First-principles data

CoSi2 [I4/mmm] by PET-OMat-S (machine-learned potential) -> Hill-averaged shear modulus GH 45.34 GPa, polycrystalline Young's modulus (Hill) 124.8 GPa, energy relative to the fluorite phase 333.4 meV atom⁻¹, Poisson's ratio (Voigt–Reuss–Hill average) 0.376, longitudinal sound velocity vl (polycrystalline) 6.569 km/s, shear sound speed (polycrystalline) 2.932 km/s; vs experiment: CoSi2 (Fm-3m): Young's modulus = 160 GPa
ordered W0.375Mo0.625N [C2/m], +2% uniaxial strain along [001] by DFT-PBEsol -> mean atomic volume 9.9 Å^3/atom
wurtzite InAs, +1% uniaxial strain along [1-100] by PET-OMAD-S (machine-learned potential) -> mean atomic volume 28.4 Å^3/atom; vs experiment: unstrained InAs (F-43m): volume = 27.79 Å³/atom (diffraction)
PbGe2C [R3m], +0.8% biaxial strain in the (11-20) plane by PET-MAD-S 1.6 (machine-learned potential) -> mean atomic volume 21.2 Å^3/atom
ScInSiGeO7 [P1] by DFT-PBE -> electron effective mass m* 0.44 m_0
SrC2N2Se2 [C2/c], -3.6% uniaxial strain along [001] by DFT-PBEsol (remark: doubtful) -> electron effective mass m* 1.41 m_0
Ge2BiGaTe5 [P3m1], P3m1 order with 40% unlike pairs by rev-vdW-DF2 -> mean atomic volume 29.2 Å^3/atom
ordered In0.875Ga0.125P0.5As0.5 [Pmm2], +0.8% biaxial strain in the (001) plane by DFT-PBE -> calculated band-gap energy 0.00 eV
PbSi5N8 [R-3m] by MACE-MPA-0+D3(BJ) (machine-learned potential) -> mean atomic volume 9.4 Å^3/atom
ordered SrHf0.5Ti0.5O3 [Pmm2], +1.5% uniaxial strain along [100] by DFT-PBEsol -> electron effective mass m* 1.31 m_0
NaSb [P6_3/mmc], started as NiAs type by PBEsol+D3(BJ) (remark: doubtful: it includes the strain energy of another functional's geometry) -> heat of formation 0.21 eV/atom; vs experiment: NaSb (P21/c): formation enthalpy = -66.2 kJ/mol, or -0.343 eV per atom (at 298 K)
ordered HfTe0.5Se0.5S, nanosheet, +1% biaxial strain in its plane by rSCAN -> ionization potential (IP) 5.97 eV
NiO [Cmce], on the lattice of SnO by r2SCAN+rVV10 -> maximum spin magnetic moment on a single atom 1.553 Bohr magnetons; vs experiment: unstrained NiO (Fm-3m): ordered moment = 1.9 μB (for Ni)
Nb3CS2 [P-3m1], at 6 GPa by DFT-PBEsol -> mean atomic volume 13.6 Å^3/atom
ordered InGa0.5Al0.5O3 [R3], +1.5% uniaxial strain along [0001] by DFT-PBE -> orientationally averaged effective hole mass (harmonic average) 1.737 m_0, strain energy 1.672 meV atom⁻¹, uniaxial stress σ (positive in tension) 3.423 GPa
Na4TiP2O9 [Cmme], +2% uniaxial strain along [001], other dimensions held by DFT-r2SCAN -> strain energy 1.623 meV atom⁻¹, uniaxial stress σ (positive in tension) 1.989 GPa